First-principles data

KTiW3Si8N16 in Amm2 by r2SCAN → modulus of elasticity in shear 55 GPa, E 140 GPa
monoclinic CuLiSe4Y2 in P2_1/c, (110) surface by r2SCAN → surface energy σ 0.53 J m-2
trigonal tungsten hexaazide (W(N3)6) in P-3, (10-10) surface by r2SCAN+rVV10 → surface energy σ 0.11 J m-2
NbNiAg in P4/nmm by r2SCAN → formation energy from the elements 0.05 eV per atom
Nb2CoOsSn2 in I-42d, (101) surface, no spin by PBEsol → surface energy σ 1.91 J m-2
B2 ruthenium aluminide in Pm-3m by PBEsol → formation energy from the elements -0.63 eV per atom; vs observed: formation enthalpy -0.6431 eV/atom (powder, direct synthesis calorimetry)
monoclinic Ag2Cs3LiS2Te in P2_1/m, (001) surface by r2SCAN+rVV10 → ionisation potential from a semi-local functional 1.50 eV, electron affinity (semilocal DFT) -0.22 eV
orthorhombic copper germanium selenide in Imm2 by r2SCAN → calculated band gap 0.00 eV; vs observed: band gap 0.78 eV (direct)
monoclinic Cu2MgSiTe4 in Pc, H_i by the study of a defect (r2SCAN+rVV10, against HSE06's band edges) → defect formation energy at mid-gap under the most favorable growth conditions 1.43 eV
rhombohedral Co3SiTi2 in R-3m by r2SCAN → net magnetization 0.00 μB/atom
tetragonal Au6Si16W9 in I4/mmm by r2SCAN → cell volume per atom 14.3 Å³/atom
scheelite-type lutetium arsenate, ion: H, by: interstitial, directions: 1 by a search for hops corrected in HSE06 (with a learned potential, which alone relaxed some or all structures) → hydrogen interstitial migration energy along the most favorable pathway (HSE06) 0.34 eV
monoclinic BaRh2Se4 in P2_1/m by r2SCAN → net magnetization 0.00 μB/atom
orthorhombic strontium metaborate (SrB2O4) in Pbcn by r2SCAN → theoretical density 3.34 g/cm^3, energy relative to competing phases 7 meV/atom, cohesion energy 6.56 eV per atom
Sr2LaPt2 in R-3, (10-11) surface by RPBE → adsorption energy of atomic nitrogen at the GGA-RPBE level -0.46 eV
Li2CaMgAl2N4 in Pc by DD-r2SCANH → calculated band gap 5.12 eV
tetragonal lithium carbodiimide (Li2CN2) in I4/mmm by r2SCAN → cell volume per atom 11.6 Å³/atom; vs observed: volume 11.78 Å³/atom (diffraction)
monoclinic GaGd2O6Sc in P2_1/c, (010) surface, against: GaN by r2SCAN → ionisation potential from a semi-local functional 6.69 eV, electron affinity (semilocal DFT) 1.82 eV
trigonal Hg13Te2 in P-3m1 by r2SCAN+rVV10 → net magnetization 0.00 μB/atom
triclinic AsGe6S26Si6 in P1 by r2SCANh → net magnetization 0.00 μB/atom
rhombohedral NaNbTe2 in R3m by r2SCAN+rVV10 → cell volume per atom 25.1 Å³/atom
α-tin monoselenide by r2SCAN+rVV10 → theoretical density 6.04 g/cm^3, energy relative to competing phases -91 meV/atom, cohesion energy 3.56 eV per atom; vs observed: density 6.179 g/cm³ (orthorhombic, 300 K), cohesive energy 619 kJ/mol, or 3.21 eV per atom (heats of formation)
triclinic Hf3Li4Mg24O40Zn8 in P1 by G0W0@r2SCAN, before the exciton → calculated fundamental gap from G0W0 without electron–hole interaction 5.73 eV
tetragonal KLaO4V in P4/nmm, (001) surface by r2SCAN → surface energy σ 0.18 J m-2
orthorhombic As4Cs4GeSi in I222 by r2SCAN → cell volume per atom 36.8 Å³/atom
triclinic Mg2O12Zr5 in P1, (02-1) surface by r2SCAN → surface energy σ 1.11 J m-2
CaAu5 in P6/mmm by r2SCAN with the RPA's correction → average vacancy-set energy with RPA correction 0.94 eV
monoclinic C5Cs in C2/c by r2SCAN+rVV10 → cell volume per atom 13.0 Å³/atom
monoclinic AgAlTa in P2/m, (010) surface by learned potential, on a structure that it relaxed and DFT didn't → oxygen adsorption energy predicted by a machine-learning interatomic potential on a structure optimised by the potential rather than by DFT -2.56 eV
CsRbTlAlO4 in I-4, Be on Al's site by derived from HSE06, and from the study of a defect (r2SCAN, against HSE06's band edges, with one trapped carrier's self-interaction removed) → depth of the dopant acceptor level from the nearest band edge 1.54 eV
NdMg2P2 in P-3m1 by r2SCAN → theoretical density 3.92 g/cm^3, energy relative to competing phases 13 meV/atom, electronic DOS g(E_F) 0.27 per eV per atom
monoclinic S3Se3Ti2 in Pm, (100) surface by r2SCAN → surface energy σ 0.09 J m-2